DFT (PBE) run on YGa2B3N6 (P3m1) finished: hole mass (harmonic mean over directions) = 0.602 m_e
DFT-LDA run on ordered BeI1.25Br0.75 (P1), at p = 1.5 GPa (remark: doubtful) finished: hole mass (harmonic mean over directions) = 0.899 m_e
DFT (PBE) run on cubic PbCsBr3, biaxially strained by +0.75% in the (001) plane finished: hole mass (harmonic mean over directions) = 0.183 m_e, energy relative to the unstrained cell = 0.636 meV/atom, mean in-plane stress, positive in tension = 0.339 GPa [expt.: unstrained PbCsBr3 (Pnma): hole mass 0.26 m_e (angle-resolved photoelectron spectroscopy)]
DFT (PBEsol) run on MgCdSn2O6 (R3) finished: hole mass (harmonic mean over directions) = 2.294 m_e
RPBE run on ordered Sn0.75Si0.25C (P-43m), biaxially strained by -0.5% in the (001) plane finished: hole mass (harmonic mean over directions) = 0.502 m_e, energy relative to the unstrained cell = 0.591 meV/atom, mean in-plane stress, positive in tension = -1.248 GPa
mBJ run on Be4CdS5 (R3m) finished: hole mass (harmonic mean over directions) = 0.841 m_e
DFT (PBEsol) run on Li2FCl (P4/mmm) (remark: doubtful) finished: hole mass (harmonic mean over directions) = 0.933 m_e
r2SCAN+rVV10 run on ScSbSeTe2 (Cm) finished: hole mass (harmonic mean over directions) = 0.403 m_e
r2SCAN meta-GGA run on InZnScO4 (R3m) (remark: doubtful) finished: hole mass (harmonic mean over directions) = 1.933 m_e
DFT (PBE) run on ordered Sr0.5Ca0.5HfO3 (P4/mmm) (remark: doubtful) finished: hole mass (harmonic mean over directions) = 1.280 m_e
GFN1-xTB (tight binding) run on B2NP (R3m) finished: hole mass (harmonic mean over directions) = 0.321 m_e, shear modulus (Hill average) = 170.8 GPa, Young's modulus (Hill average) = 404.6 GPa, elastic constant C11 = 412.4 GPa, elastic constant C12 = 83.87 GPa
TPSS run on Li6O2ClBr (P4/mmm), +1% biaxial strain in the (001) plane (remark: doubtful) finished: hole mass (harmonic mean over directions) = 1.181 m_e
DFT (PBEsol) run on MoTiNa2O6 (R3), biaxially strained by -1.5% in the (0001) plane (remark: doubtful) finished: hole mass (harmonic mean over directions) = 2.410 m_e
DFT-LDA run on ordered Ba0.5Sr0.5HfO3 (Amm2), biaxially strained by +1% in the (001) plane (remark: doubtful) finished: hole mass (harmonic mean over directions) = 1.345 m_e
DFT (PBE) run on ordered Cs0.5Li1.5S (P-3m1), biaxially strained by +2% in the (0001) plane finished: hole mass (harmonic mean over directions) = 2.959 m_e
DFT (PBE) run on AlLi3H6 (R-3), uniaxially strained by +3% along [0001] finished: hole mass (harmonic mean over directions) = 1.015 m_e